Simulation summary

Q: What does AMSET without the carriers' screening of phonons (r²SCAN's bands fitted to HSE06's, with spin-orbit coupling) give for magnesium mercury telluride (MgHgTe2) [R3m]?
A: The share of polar phonons in the pure crystal's scattering of electrons at 600 K is 97 %, the ratio of the best axis's peak power factor with electrons at 600 K by AMSET to the worst axis's at that doping is 1.8, the peak power factor with electrons at 600 K by AMSET along the best axis is 4.2 μW/(cm K²), the conductivity with 10¹⁹ electrons per cm³ at 600 K by AMSET is 282 S/cm and the mobility with 10¹⁹ electrons per cm³ at 600 K by AMSET is 176 cm²/(V s).

As measured, HfGeTe4 (Cmc21) has a band gap of 0.6 eV (UV-vis-NIR absorption).
Task: estimate the HSE06 hybrid DFT result for HfGeTe4 [Cmc2_1].
Answer: computed band gap 0.7 eV

Task: estimate the r²SCAN, harmonic result for scandium platinum germanide (Sc2PtGe) [P2_1/m].
Answer: root-mean-square displacement of Ge along one axis at 298 K by r2SCAN 0.0974 Å

Task: estimate the r²SCAN+DMFT at 600 K with J = 0.62 eV and a fixed double counting result for intermetallic Mn3Co4Ga [I4/mmm] (j: 0.62, double counting: fixed, bands: r2scan, kelvin: 600).
Answer: resistivity's change with a tenth of the assumed scattering rate 4 %, paramagnet's power factor at 600 K by DMFT 0.0 μW/(cm K²) and paramagnet's electronic thermal conductivity at 600 K by DMFT 10.7 W/(m K)

Q: What does r²SCAN+rVV10 give for a (1 0 1) slab of intermetallic LaAu3In4 [P4/mmm]?
A: The work function is 3.8 eV.

Q: What does r2SCAN meta-GGA give for a (1 0 3) slab of dysprosium zirconium sulfide (Dy2ZrS5) [Pnma]?
A: The surface energy is 0.7 J/m².

In experiments on MgZn3O4 (alloy, P63mc), the band gap is 3.83 eV (film, optical absorption).
Q: What does HSE06 hybrid DFT give for magnesium zinc oxide (MgZn3O4) [Pmn2_1]?
A: The computed least direct gap is 3.23 eV.

Task: estimate the derived from AMSET without the carriers' screening of phonons (r²SCAN's bands fitted to HSE06's, with spin-orbit coupling), and from the phonons' Boltzmann equation (r²SCAN+rVV10) result for SbS2 [P21].
Answer: peak figure of merit with holes at 600 K for the lattice scaled from 300 K 0.325